Calculated properties

PbTeO3 [P41] by r²SCAN => average volume per atom 17.3 Å³/atom; vs lab value: PbTeO3 (C2/c): volume 17.46 Å³/atom (295 K, diffraction)